Computed values

Nb4MoGe3 (I4/mcm, tetragonal) was studied in HISS, where its calculated band gap equals 0.00 eV.
Within HSE06, the (110) surface of FrRbMnF6 (F-43m) (12.5 Å film) is found to have a calculated band gap of 5.48 eV.
Within HISS, the (100) surface plane of MnFe3Co (Cmmm, orthorhombic) (7.9-Å-thick slab) is found to have a calculated band gap of 0.00 eV.
AlSiS3 (P-31m) was studied in PBEsol, where its calculated band gap equals 1.69 eV.
The (10-11) surface plane of MgNi6Ge6 (P6/mmm, hexagonal) (11.4-Å-thick slab) was studied in vdW-DF3-opt1, where its calculated band gap equals 0.00 eV.
The (100) surface of Zr2Rh2Ag (P4/mbm) (11.2 Å film) was studied in HSE06, where its calculated band gap equals 0.00 eV.
Within r2SCAN, the (11-20) surface plane of In3GaTe4 (R-3m, rhombohedral) (10.7-Å-thick slab) is found to have a calculated band gap of 0.00 eV.
Within HSE06, a film, in (110) orientation, of PbO2 (~9 Å thick, outermost O replaced by S) is found to have a calculated band gap of 1.58 eV.
Within PBEsol, the (110) surface plane of HfAuAg (P4/mmm, tetragonal) (5.0-Å-thick slab) is found to have a calculated band gap of 0.00 eV.
Within HISS, the (010) surface plane of Pd4Au3 (Immm, orthorhombic) (9.9-Å-thick slab) is found to have a calculated band gap of 0.00 eV.
BaCaAu2As2 (P-3m1, trigonal) was studied in r2SCAN, where its calculated band gap equals 0.00 eV.
A nanosheet of VMn3Te8 (R-3m, rhombohedral) (2L) was studied in r2SCAN, where its calculated band gap equals 0.00 eV.
Within HSE06, the (11-20) surface of Cd3ZnS3Te (P3m1) (4.1 Å film) is found to have a calculated band gap of 3.41 eV.
Within PBEsol, the (010) surface plane of Co4PdNi3 (C2/m, monoclinic) (3.8-Å-thick slab) is found to have a calculated band gap of 0.00 eV.
A nanosheet of NbW4S10 (Cm, monoclinic) (2L) was studied in HSE06+D3(BJ), where its calculated band gap equals 0.00 eV.
Within r2SCAN, MgLaCdIn (F-43m) is found to have a calculated band gap of 0.00 eV.
Experiment gives PtS (tetragonal, B17, P42/mmc) an optical gap of 0.8 eV (polycrystal). PtS (Fm-3m, cubic) was studied in LDA, where its calculated band gap equals 0.00 eV.
Ni3Ga2Al (P4/mmm, tetragonal) was studied in r²SCAN+rVV10, where its calculated band gap equals 0.00 eV.
The (100) surface plane of Mg2Rh2Zn (P4/mbm, tetragonal) (12.9-Å-thick slab) was studied in HSE12s, where its calculated band gap equals 0.00 eV.
The (10-10) surface of K4ZnSb2 (R-3m) (6.9 Å film) was studied in HISS+SOC, where its calculated band gap equals 0.00 eV.
Ta2Nb2Cr3 (P3m1) was studied in r2SCAN, where its calculated band gap equals 0.00 eV.
PbF3 (Fm-3m) was studied in HSE06, where its calculated band gap equals 3.40 eV.
The (10-10) surface plane of La2Cu3Si (P6_3/mmc, hexagonal) (9.5-Å-thick slab) was studied in vdW-DF-cx, where its calculated band gap equals 0.00 eV.
Rb2Cd2SSe2 (C2/m) was studied in r²SCAN+D3(BJ)-ATM, where its calculated band gap equals 1.79 eV.
HfZrIr2Sb2 (P-42m, tetragonal) was studied in LDA, where its calculated band gap equals 0.00 eV.
Experiment gives bulk SiP (Cmc21) a band gap of 1.71 eV. A nanosheet of SiP (R3m, rhombohedral) (1 layer thick) was studied in HSE12, where its calculated band gap equals 2.42 eV.
Experimentally, bulk ZrIrSi (C37 (Co2Si type), Pnma) has a band gap of 0 eV (a metal, no gap). The (100) surface of ZrIrSi (Pnma) (13.0 Å film) was studied in HSE06, where its calculated band gap equals 0.00 eV.
Na2Li2TaNb3Te8 (Cm) was studied in r2SCAN, where its calculated band gap equals 0.60 eV.
A nanosheet of Mg2SeI2 (R-3m, rhombohedral) (1 layer thick) was studied in HSE12, where its calculated band gap equals 3.81 eV.
Within HSE06, Rb4KI5 (I4/mmm) is found to have a calculated band gap of 4.79 eV.
Within rev-vdW-DF2, the (100) surface of HfPdGa2 (Pnma) (9.8 Å film) is found to have a calculated band gap of 0.00 eV.
Within HSEsol, the (010) surface plane of SrPb4Se5 (Immm, orthorhombic) (6.1-Å-thick slab) is found to have a calculated band gap of 1.76 eV.